Calculated properties

Q: What does GGA-PBEsol give for TiMo2RuN2 (titanium molybdenum ruthenium nitride) [Imm2]?
A: The volume is 11.5 Å³/atom.

Task: estimate the GGA-PBEsol result for Au5InSb (gold indium antimonide) [P4/mmm].
Answer: volume 19.8 Å³/atom

Q: What does HSE give for ordered Al0.5Ga0.5P0.5As0.25Sb0.25 [Pmm2]?
A: The volume is 23.0 Å³/atom.

Q: What does r²SCAN give for O8 P1 V1 Y2 [I-4m2]?
A: The volume is 12.7 Å³/atom.

Task: estimate the r²SCAN result for Rh3Sn [Fmmm].
Answer: volume 15.1 Å³/atom

Task: estimate the r²SCAN result for NbSi [P213].
Answer: volume 16.0 Å³/atom

Task: estimate the r²SCAN result for V6Mo3Ti2Cr [Immm].
Answer: volume 14.2 Å³/atom

Q: What does r²SCAN give for ordered Ba0.5Sr0.5Ag2GeSi [Amm2]?
A: The volume is 21.6 Å³/atom.

Q: What does HSE give for I1 Li4 N1 [R-3m]?
A: The volume is 15.4 Å³/atom.

Q: What does PET-OMAD-S (machine-learned potential) give for ScAuGe (scandium gold germanide) [F-43m] (-0.8% uniaxial strain along [111])?
A: The volume is 19.8 Å³/atom.
In the lab, unstrained ScAuGe (P63mc) shows a volume of 18.34 Å³/atom (diffraction).

Task: estimate the PET-OMat-S (machine-learned potential) result for ordered Mg0.75Zn0.25O [P3m1] (-0.75% biaxial strain in the (0001) plane).
Answer: volume 12.2 Å³/atom

Task: estimate the r²SCAN result for Sc2NbVSi2 (scandium niobium vanadium silicide) [P-4m2].
Answer: volume 17.6 Å³/atom

Q: What does PET-MAD-S 1.6 (machine-learned potential) give for BaPdAs2 (barium palladium arsenide) [Cmcm]?
A: The volume is 23.7 Å³/atom.

Task: estimate the r²SCAN result for Al1 As4 Ga1 Mg1 Sn1 [I-4] (at 2 GPa).
Answer: volume 24.4 Å³/atom

Q: What does r²SCAN+D3(BJ)-ATM give for ordered In0.25Ga0.5Al0.25P [Amm2]?
A: The volume is 21.4 Å³/atom.

Task: estimate the GGA-PBEsol result for the Cu-Ag-In compound Cu2Ag2In [Cm].
Answer: volume 15.4 Å³/atom